Computed values

tetragonal tantalum metal (P4̄2₁m) was studied in r2SCAN, where its shear elastic modulus equals 65.5 GPa, its E-modulus equals 178 GPa, its Poisson's ratio equals 0.36, its mass density equals 16.3 g cm⁻³, its bulk modulus B equals 205 GPa and its universal elastic anisotropy index equals 0.35. As measured, Ta (Im-3m) has a shear modulus of 69.04 GPa (polycrystal, averaged literature data, extrapolated to 0 K with empirical linear temperature law), a Poisson's ratio of 0.342 (fiber), a density of 16.6 g/cm³ (bulk) and a bulk modulus of 200 GPa (298 K, isothermal). As measured, Ta (P-421m) has a Young's modulus of 188 GPa (film, nanoindentation).